DFT results

Formula	Symmetry	Method	Maximum magnetic moment on an individual atom [μ_B]	μ_0M_s [T]	min(E_non-FM) − EFM [meV per magnetic atom]	measured
Li2GeIrO6	Pnn2	r²SCAN	1.02	0.00	-83.1	-
TiV2O4	Ama2	r2SCAN+U	2.14	0.00	-206	-
orthorhombic Bi1 Ge1 O7 Ru1	C2221	r2SCAN+rVV10	0.32	0.00	-9	-
orthorhombic calcium chromite	Pmma	r²SCAN	2.38	0.00	-65	CaCr2O4 (Pnma): ordered moment 2.88 μB (for Cr, 1.5 K, neutron powder diffraction)